Calculations on Sn-site Sb (Sb_Sn) (next to 3 Ge and 1 Si) in Ge3 Si1 Sn2 (P3m1) (site fraction 1/8) with LAK yield an electronic density of states near the Fermi level (within about 0.4 eV) of 0.191 states/eV per atom.
With DFT (LDA), we obtain for the (100) Ag1 Ti1 surface (P4/nmm) (4.3 Å thick film) an electronic density of states near the Fermi level (within about 0.2 eV) of 1.347 states/eV per atom.
With PET-OMat-S (machine-learned potential), we obtain for In3AlGa2N6 (C2/m) a G_H of 85.60 GPa, a Hill-averaged Young's modulus of 221.4 GPa, a maximum zone-centre phonon frequency ω_max of the modelled cell of 545.4 cm^-1 and an energy of mixing ΔE_mix (reference states: InAlN2 and InGaN2, both in space group R-3m) of 3.665 meV per atom.
Calculations on Au1 Pd3 Sn2 (P-3m1) with revPBE yield an electronic density of states near the Fermi level (within about 0.4 eV) of 0.358 states/eV per atom.
With SevenNet-0 (machine-learned potential), we obtain for Ge substituting for B in ScBSe3 (I-4m2) (under -1.5% of biaxial strain in the (001) plane (on the ordered crystal's own axes), 1 in 5) a substitution energy E_sub of -1.22 eV.
With DFT-PBEsol, we obtain for Rh-site Fe (Fe_Rh) in shandite Rh3Sn2S2 (dopant: Fe, 16.7%) (remark: doubtful) a unit cell dimension a of 5.580 Å, a c-axis length of 13.23 Å, a mean distance between the dopant and its 2 nearest neighbours of 2.168 Å and a ΔV/V (per-atom volumes) of -2.168 %.
Calculations on a neutral vacant N site (Vac_N) (site 3 of 3) in ordered Hf0.4Zr0.6N (C2/m) (30-atom supercell, referenced to the pure elements) with DFT (LDA) (remark: doubtful: it includes the strain energy of another functional's geometry) yield an E_form of 4.00 eV.
Calculations on the (100) Al2 Ga1 Li3 O6 surface (C2/m) (13.0 Å thick film) with revPBE yield an ionisation energy of 4.84 eV.
Calculations on rock salt manganese(II) oxide (Fm-3m) with DFT (LDA) (remark: not the ground state) yield a total magnetic moment per atom of 2.23 Bohr magnetons per atom.
Calculations on S substituting for As in Al3N2As (Cm) (1 in 5) with DFT-r2SCAN (remark: doubtful: it includes the strain energy of another functional's geometry) yield a substitution energy E_sub of -1.39 eV.
Calculations on C5 Nb1 Ta2 W3 (P1) with PET-MAD-S 1.6 (machine-learned potential) yield a formation energy from the elements of -0.31 eV atom⁻¹.
Calculations on the (11-20) Al1 B3 N4 surface (P3m1) (6.8 Å thick film) with PBE+D3 (remark: doubtful: it includes the strain energy of another functional's geometry) yield a γ_surf of 1.18 J m-2.
With DFT-PBEsol, we obtain for a neutral vanadium antisite on the Hf site (site 2 of 2) in Hf2 O8 Ti1 V1 (Cmm2) (supercell of 24 atoms) an average displacement of first-nearest-neighbor atoms away from the defect site of -0.094 Å and a maximum host-atom displacement Δr_max of 0.150 Å.
With DFT-PBE, we obtain for ordered Sc0.5In0.25Ga0.25N (Cmmm) a volume per atom of 11.6 A^3/atom.
Experiment gives NaTaO3 (Pnma) a volume of 11.74 Å³/atom (diffraction). Calculations on orthorhombic perovskite sodium tantalate (Pnma) with MACE-MPA-0 (machine-learned potential) yield a volume per atom of 12.2 A^3/atom.
When Ag (Fm-3m) is measured, the mean surface energy is 1.14 J/m² (crystal-vapor). Calculations on the (0001) 4H-silver surface (7.0 Å thick film) with DFT (LDA) (remark: doubtful: it includes the strain energy of another functional's geometry) yield a γ_surf of 1.21 J m-2.